1. SiO2 (P6222): WC volume 13.9 Å³/atom [lab value: volume 13.23 Å³/atom (diffraction)]
2. ferroelectric orthorhombic zirconium(IV) oxide: PBE volume 11.6 Å³/atom [lab value: volume 11.28 Å³/atom (diffraction)]
3. CdHgZn2S4 (P3m1): r2SCAN lattice constant a 3.970 Å, lattice constant c 26.43 Å, density 5.267 g/cm³, mean distance to the nearest neighbour 2.398 Å, shortest distance from Cd to its first shell of neighbours 2.506 Å, longest distance from Cd to its first shell of neighbours 2.534 Å
4. SnSi5Ge6 (C2), uniaxial [010] strain of +3%: GFN1-xTB (tight binding) (remark: doubtful) electron effective mass 0.23 m_e
5. TaSi5C6 (P3m1), (11-20) in-plane biaxial strain of -2.4%, no out-of-plane cell relaxation: r2SCAN (remark: doubtful) energy relative to the unstrained cell 23.81 meV/atom
6. SiGe (P3m1), at 1 GPa: PBE lattice constant a 3.945 Å, lattice constant c 12.94 Å, density 3.836 g/cm³, mean distance to the nearest neighbour 2.398 Å, shortest distance from Ge to its first shell of neighbours 2.416 Å, longest distance from Ge to its first shell of neighbours 2.490 Å
7. rhombohedral Sb (R-3m), -2.4% uniaxial strain along [0001]: SCAN (remark: doubtful: the k-mesh, or the interpolation on it, may be too coarse) density of states within about 0.2 eV of the Fermi level 0.102 states/eV per atom
8. Pd2Co2SiGe (P3m1): PET-OMat-S (machine-learned potential) (remark: doubtful: it relaxed to a cell whose proportions differ from the given one's by over 8%; without LO-TO splitting) highest zone-center phonon 363 cm-1
9. Na3BrI2 (P-3m1), +3% (0001) biaxial strain: PBE lattice constant a 4.630 Å, lattice constant c 10.73 Å, density 3.358 g/cm³, mean distance to the nearest neighbour 3.195 Å, shortest distance from I to its first shell of neighbours 3.262 Å, longest distance from I to its first shell of neighbours 3.263 Å
10. ZnGaAlO4 (Imma), -0.5% biaxial strain in the (001) plane: PBEsol volume 9.9 Å³/atom
11. elpasolite FeNaRb2F6: HSE06 theoretical band gap 5.13 eV
12. CoPt3Ge2Si2 (Pm): PBE (remark: doubtful: it includes the strain energy of another functional's geometry) formation energy -0.50 eV/atom